Calculated properties

TiZrO₄ (space group I4̄m2, #119); PBE0; theoretical bandgap 4.50 eV; vs observed: TiZrO4 (alloy, Pbcn): band gap = 3.65 eV (diffuse reflectance at room temperature)
Rb₂PdHgI₆ (space group I4/mmm, #139); PET-OMat-S (machine-learned potential); highest Γ-point phonon frequency of the simulation cell 191.0 1/cm
InGaS₃(112̄0) surface (space group R3c, #161), d_slab = 9.5 Å; GGA-PBEsol; VBM depth below vacuum 6.48 eV
CoNiAsSb (space group P3m1); SevenNet-l3i5 (machine-learned potential); elastic constant C44 35.21 GPa; Hill-averaged Poisson ratio 0.382; aggregate compressional wave velocity VP 4.561 km/s; isotropic aggregate VS 1.992 km/s; elastic Debye temperature θD 266.4 K